First-principles data

At the PBEsol level, CrMnAl [I4mm, #107] shows a volume of 11.7 Å³/atom. According to PET-OMat-S (machine-learned potential), In3GaSbAs3 [P3m1] has a formation energy of -0.18 eV/atom. According to r2SCAN+D3(BJ), GePTe3 [R-3] (remark: doubtful: it relaxed to a cell whose proportions differ from the given one's by over 8%) has a formation energy of 0.08 eV/atom. According to BEEF-vdW, InAl2P2Sb [I-4m2, #119] has a formation energy of -0.29 eV/atom. According to rVV10, H2SeCl [P1, #1] has a lattice constant c of 7.146 Å, a density of 2.527 g/cm³, a mean distance to the nearest neighbour of 1.412 Å, a shortest distance from Cl to its first shell of neighbours of 1.329 Å and a longest distance from Cl to its first shell of neighbours of 1.329 Å. According to HSE06, HfZrCu [P4/mmm, #123] has a theoretical band gap of 0.00 eV. According to PBEsol, Tl2AlGaS4 [I-42m] has a volume of 24.0 Å³/atom. At the HSE06 level, B2 MnRh (+1.6% biaxial strain in the (110) plane) shows a volume of 15.0 Å³/atom. In experiments on unstrained MnRh (Pm-3m), the volume is 14.20 Å³/atom (diffraction). At the sX-LDA level, GaB2As2Sb [P3m1, #156] shows a theoretical smallest direct gap of 0.857 eV and a hole mass (harmonic mean over directions) of 0.204 m_e. According to r2SCAN, Ge2Si [P-3m1, #164] (-0.75% biaxial strain in the (0001) plane) has a strain normal to the (0001) plane of 0.256 %. According to BEEF-vdW, PtAl [Pm-3m, #221] (on the lattice of PtCu) has a density of states within about 0.2 eV of the Fermi level of 0.321 states/eV per atom and a mean Fermi velocity of 10.40 10⁵ m/s. According to HSE06, Au3TaSSe3 [R3m, #160] has a theoretical band gap of 1.22 eV. According to PBEsol, NaAg2GaCl6 [R3] has a lowest optical phonon at the zone centre (negative if imaginary) of 36.06 cm⁻¹, a mean electronic relative permittivity of 3.897 and a long-wavelength refractive index (mean over directions) of 1.974. At the HSE06 level, KIrS2 [R3m, #160] shows a lowest optical phonon at the zone centre (negative if imaginary) of 102.8 cm⁻¹. According to rVV10+SOC, L12 MnNi3 [Pm-3m] (+2% uniaxial strain along [110]) has a density of states within about 0.2 eV of the Fermi level of 1.055 states/eV per atom, a largest spin moment on one atom of 3.136 μB and a largest orbital moment on one atom, in size of 0.028 μB. When unstrained MnNi3 (Pm-3m) is measured, the ordered moment is 3.2 μB (for Mn, ordered alloy). At the LDA level, MgHf2In [Fm-3m] (remark: without LO-TO splitting) shows a highest zone-center phonon of 255 cm-1.